## PtAg5 (P-62m)
DFT (r2SCAN) results
theoretical Eg: 0.0 eV

## zinc peroxide (ZnO2) (Pa-3), +3% biaxial strain in the (001) plane, other dimensions held
RS-DDH results
theoretical Eg: 5.1 eV
experimental value: ZnO2 (Pa-3): band gap = 4.5 eV (nanostructure, optical measurement)

## cubic perovskite CsYbCl3
DFT (r2SCAN) results
theoretical Eg: 1.0 eV

## Sc4CNO2 (I4/mmm)
WC results
theoretical Eg: 0.0 eV